Computed values

Q: What does PBEsol give for SrAg4PBi (R3m)?
A: The mass density is 8.411 g/cm³, the mean nearest-neighbor separation is 2.764 Å, the length of lattice vector a is 4.581 Å, the lattice parameter c is 24.74 Å and the ⟨dNN⟩ (P site, 10-fold coordination) is 2.927 Å.

Q: What does PBE+U give for KLaCrO4 (Cmme)?
A: The calculated lowest unoccupied minus highest occupied band energy on the Brillouin-zone sampling grid (can exceed the band gap, 0 if smaller than 0.1 eV) is 0.72 eV.

Experimentally, BaMnSb2 (I4/mmm) has an ordered moment of 3.95 μB (for Mn, at 4 K, by neutron diffraction, on a single crystal).
Task: estimate the r2SCAN result for BaMnSb2 (I4/mmm, no. 139).
Answer: maximum local spin moment 4.111 μ_B

Task: estimate the PET-MAD-S 1.6 (machine-learned potential) result for BaFe2PAs (I4mm) (-3% biaxial strain in the (110) plane).
Answer: V/N 18 Å3/atom

Q: What does PBE give for GaAlAs2 (P3m1) (at 1.5 GPa)?
A: The V/N is 23 Å3/atom.

In experiments on PbTiO3 (P4mm), the highest zone-centre phonon is 794 cm⁻¹ (tetragonal, single crystal, A1(LO3) mode, Raman).
Task: estimate the PBEsol result for macedonite (lead(II) titanate) (remark: without LO-TO splitting).
Answer: highest-frequency Γ mode without LO–TO splitting 653 1/cm

Q: What does revPBE give for zirconium orthogermanate (Pmn21, no. 31) ((100)-plane biaxial strain: -1.5%)?
A: The calculated band-gap energy is 2.3 eV.

Task: estimate the PBE result for CoNiO2 (P2/m, no. 10) ((100)-plane biaxial strain: +2.4%).
Answer: net magnetic moment μ 0.0 Bohr magnetons per atom

Q: What does LAK give for ordered Zr0.5Ti0.5MoSi2 (Pmm2, no. 25) (-2% axial strain in the [001] direction)?
A: The calculated band-gap energy is 0.0 eV.

Q: What does GFN1-xTB (tight binding) give for ordered W0.5Mo0.5S1.75Se0.25 (Pm, no. 6) (-3% axial strain in the [010] direction) (remark: doubtful)?
A: The electron effective mass is 0.96 mₑ.

Q: What does LDA give for InBN2 (P-6m2, no. 187) (in the GaBN2 lattice)?
A: The electronic density of states near the Fermi level (within about 0.2 eV) is 0.183 states/eV per atom and the mean magnitude of the group velocity on the Fermi surface is 4.289 10⁵ m/s.

Q: What does PBEsol give for GeTiO4 (Pmn21, no. 31)?
A: The V/N is 10 Å3/atom.

Q: What does optB88-vdW give for HfRu3AlN3 (P-6m2, no. 187)?
A: The V/N is 12 Å3/atom.

Task: estimate the r2SCAN result for YScV2Si4S4 (I4mm, no. 107) ((001)-plane biaxial strain: +2.4%).
Answer: calculated band-gap energy 0.0 eV

Task: estimate the PBE0@PBE result for matlockite-type SrFCl (P4/nmm, no. 129) (+3% axial strain in the [100] direction).
Answer: calculated min. direct gap 8.124 eV

Q: What does PBE give for LaNi3Ga2 (P-62m, no. 189)?
A: The length of lattice vector a is 8.969 Å and the lattice parameter c is 4.151 Å.

Task: estimate the PBE result for InCuNiSn (Pmn21, no. 31).
Answer: mass density 8.324 g/cm³, mean nearest-neighbor separation 2.632 Å, length of lattice vector a 4.214 Å, b lattice parameter 5.078 Å, lattice parameter c 6.634 Å and ⟨dNN⟩ (In site, 12-fold coordination) 3.008 Å

Task: estimate the PBEsol result for ordered Ge0.125Si0.875 (C2/m, no. 12) (+1.5% (010) biaxial strain, out-of-plane dimension fixed).
Answer: energy relative to the unstrained structure 6.206 meV per atom and ⟨σ∥⟩ (tension positive) 3.167 GPa

Experiment gives GeO2 (P42/mnm) a volume of 9.26 Å³/atom (diffraction).
Q: What does PBEsol give for β-quartz germanium(IV) oxide (P6222, no. 180)?
A: The V/N is 16 Å3/atom.

Task: estimate the PBE result for Cs2CuBiI6 (P4/mmm, no. 123).
Answer: V/N 45 Å3/atom

Task: estimate the PET-OMat-S (machine-learned potential) result for HfNbSi2 (Immm, no. 71).
Answer: ΔHf -0.4 eV atom⁻¹

Task: estimate the PBE result for ordered Ta0.5Nb0.5P2 (Cm, no. 8) (-0.75% axial strain in the [100] direction).
Answer: energy relative to the unstrained structure 0.987 meV per atom and longitudinal stress in uniaxial tension (+) or compression (−) -2.557 GPa

Q: What does PET-MAD-S 1.6 (machine-learned potential) give for SbCoS3 (P4mm, no. 99) (at a pressure of 5 GPa)?
A: The V/N is 18 Å3/atom.

Measurements on LiTaO3 (3m, R3c) find a density of 7.45 g/cm³ (single crystal).
Q: What does PBEsol give for LiTaO3 (Pm-3m)?
A: The mass density is 6.443 g/cm³, the mean nearest-neighbor separation is 2.129 Å, the length of lattice vector a is 3.932 Å and the ⟨dNN⟩ (Li site, 12-fold coordination) is 2.780 Å.